α-quartz silicon(IV) oxide in P3_121, trigonal was studied in HSE06@PBE, where its calculated smallest direct gap equals 7.970 eV. Experimentally, SiO2 (P42/mnm) has an optical gap of 8.75 eV (single crystal, 290 K, optical absorption threshold).

An ultrathin sheet of GaInSe2 in R3m, rhombohedral (3 ML) was studied in DFT-HSE06, where its calculated smallest direct gap equals 1.570 eV.

The (100) surface of TiSiO4 in Cmmm (6.2 Å film) was studied in DFT (LDA), where its calculated smallest direct gap equals 3.461 eV.

alpha-sodium aluminum dioxide was studied in GLLB-SC, where its calculated smallest direct gap equals 8.746 eV.